Computed values

tetragonal Lu2O6W (space group I-42m, tetragonal) was studied in hybrid DFT (HSE06) (remark: without LO-TO splitting), where its highest-frequency Γ mode without LO–TO splitting equals 1016 cm-1.

rhombohedral BiF6K3 (space group R3, rhombohedral) was studied in DFT (PBEsol), where its formation energy equals -2.66 eV per atom.

tetragonal AuMgSc2 (space group P4/mmm, tetragonal) was studied in DFT (PBEsol), where its DOS near E_F (about ±0.2 eV) equals 0.894 states/eV per atom, its average v_F equals 3.031 10⁵ m/s, its G_VRH equals 36.23 GPa, its E_Hill equals 93.11 GPa, its C11 equals 111.7 GPa and its C12 equals 69.93 GPa.

Experimentally, unstrained Ag3PO4 (P-43n) has a volume of 13.68 Å³/atom (diffraction). trigonal silver(I) phosphate (space group P-3m1, trigonal) (-0.5% uniaxial strain along [11-20]) was studied in PET-OMAD-S (machine-learned potential), where its volume equals 13.5 Å³/atom.